Calculated properties

Crystal, Symmetry, Case, Method, Remark, Result, experiment
GaYN₂ (gallium yttrium nitride), P4/mmm, -, PW91, doubtful: it includes the strain energy of another functional's geometry, energy of formation -0.68 eV/atom, -
ordered K₀.₆Na₀.₄Br, I4/mmm, -, PET-MAD-S 1.6 (machine-learned potential), -, energy of formation -1.98 eV/atom, -
Co-Au-Sn compound CoAuSn₈, C222, -, SevenNet-0 (machine-learned potential), -, shear modulus (Hill average) 9.40 GPa; Young's modulus (Hill average) 26.58 GPa, -
Sc2YAlO6, R3, -, MACE-MPA-0+D3(BJ) (machine-learned potential), -, volume 11.6 Å³/atom, -
Ag-Cu-Sn compound Ag₂CuSn, C2/m, at 0.5 GPa, DFT (PBE), -, volume 18.5 Å³/atom, -
TaVSe₅ (tantalum vanadium selenide), I4mm, at 3 GPa, PET-OMAD-S (machine-learned potential), -, volume 33.1 Å³/atom, -
B1 lithium chloride, -, -2% uniaxial strain along [111], DFT (PBE), -, "energy relative to the unstrained cell 1.312 meV/atom; uniaxial stress, positive in tension -1.220 GPa", -
ScB₅N₆, P3m1, -, GW (G0W0@PBE), -, calculated band gap 2.38 eV, -
wurtzite GaN, P63mc, +2.4% biaxial strain in the (11-20) plane, DFT (PBEsol), -, lattice constant a 3.229 Å; lattice constant c 5.308 Å; density 5.915 g/cm³; mean distance to the nearest neighbour 1.959 Å; shortest distance from Ga to its first shell of neighbours 1.959 Å; longest distance from Ga to its first shell of neighbours 1.986 Å, "unstrained GaN (P63mc): a = 3.18, c = 5.17 Å; unstrained GaN (wurtzite, P63mc): density = 6.095 g/cm³ (300 K)"
zinc-blende iron mononitride, -, +0.8% uniaxial strain along [110], optB88-vdW, without LO-TO splitting, top optical phonon 638 cm-1, -
InS, P-6m2, -, PBE0, -, calculated smallest direct gap 2.171 eV, "InS (β, orthorhombic): smallest direct gap = 2.58 eV"
scheelite-type sodium perrhenate, -, +2.4% biaxial strain in the (001) plane, DFT (PBEsol), -, lowest optical phonon at the zone centre (negative if imaginary) 77.91 cm⁻¹; mean electronic relative permittivity 3.042; long-wavelength refractive index (mean over directions) 1.744, -
CdZnGeSiO₆, R3, -, r2SCAN+rVV10, doubtful, hole mass (harmonic mean over directions) 2.317 m_e, -
PdPtGeSi, P2₁/m, -, MACE-MPA-0 (machine-learned potential), -, lowest optical phonon at the zone centre (negative if imaginary) 59.22 cm⁻¹, -
CuC₂N₂Se₂, -, atomically thin sheet, PW91, -, calculated band gap 0.00 eV, -
Li-Au-Ga-Pb compound Li₄Au₂GaPb, R3m, -3% biaxial strain in the (10-10) plane, PW91, -, density of states within about 0.2 eV of the Fermi level 0.286 states/eV per atom, -
ordered W₀.₅Mo₀.₅O₃, P2₁, "-2.25% uniaxial strain along [010], other dimensions held", HSE06@PBE, -, calculated band gap 3.16 eV, -
YCaPS, P4/mmm, -1.6% biaxial strain in the (100) plane, MACE-MPA-0 (machine-learned potential), -, "energy relative to the unstrained cell 5.229 meV/atom; mean in-plane stress, positive in tension -2.328 GPa", -
cubic perovskite cesium magnesium fluoride, -, +1.5% uniaxial strain along [111], DFT (PBEsol), -, mean electron mass 0.43 m_e, -
V₂HfC₂Si, P3m1, -2.4% biaxial strain in the (0001) plane, DFT (PBE), -, lattice constant a 3.026 Å; lattice constant c 8.992 Å; density 7.744 g/cm³; mean distance to the nearest neighbour 2.176 Å; shortest distance from C to its first shell of neighbours 2.003 Å; longest distance from C to its first shell of neighbours 2.197 Å, -
ScCd4, I4/m, "-3% uniaxial strain along [001], other dimensions held", DFT (PBE), doubtful: it includes the strain energy of another functional's geometry, energy relative to the unstrained cell 27.21 meV/atom, -
ordered AlP₀.₂As₀.₈, R3m, +0.5% biaxial strain in the (0001) plane, DFT (PBEsol), -, lowest optical phonon at the zone centre (negative if imaginary) 51.76 cm⁻¹; mean electronic relative permittivity 9.327; long-wavelength refractive index (mean over directions) 3.054, -
Au-In compound AuIn, P4/mmm, "+3% uniaxial strain along [001], other dimensions held", DFT (PBE), -, lowest optical phonon at the zone centre (negative if imaginary) 45.26 cm⁻¹, -
CuSn4, Ccce, -, DFT (PBEsol), "doubtful: the k-mesh, or the interpolation on it, may be too coarse", lattice constant b 11.82 Å; density 7.661 g/cm³; mean distance to the nearest neighbour 2.754 Å; shortest distance from Cu to its first shell of neighbours 2.754 Å; longest distance from Cu to its first shell of neighbours 2.769 Å, -
SnGeTe2, Cm, +1.5% biaxial strain in the (001) plane, DFT (PBEsol), -, volume 28.8 Å³/atom, -
rutile-type silicon dioxide, -, -, WC, -, calculated band gap 5.14 eV, "optical gap = 8.75 eV (single crystal, 290 K, optical absorption threshold)"
KCNSe, Pbcm, -, PET-OMAD-S (machine-learned potential), -, volume 22.1 Å³/atom, -
AgCdCoF₆ (silver cadmium cobalt fluoride), P3̄1c, -, DFT (r2SCAN), -, net moment 0.44 μB/atom, -
SnNb₂S₆ (tin niobium sulfide), P3̄m1, -, PBE+D3(BJ), -, elastic constant C33 48.83 GPa; elastic constant C44 16.81 GPa, -
Sc₅InN₆ (scandium indium nitride), C2/m, -0.8% biaxial strain in the (001) plane, PET-OMAD-S (machine-learned potential), -, "energy relative to the unstrained cell 1.931 meV/atom; mean in-plane stress, positive in tension -3.448 GPa", -
Ti₃TaSi₂Ge₂, Pmmm, -, r2SCAN+rVV10, doubtful: it includes the strain energy of another functional's geometry, energy of formation -0.42 eV/atom, -
LuYAl₂O₆ (lutetium yttrium aluminum oxide), R32, -2% biaxial strain in the (0001) plane, DFT (PBE), doubtful, hole mass (harmonic mean over directions) 0.904 m_e, -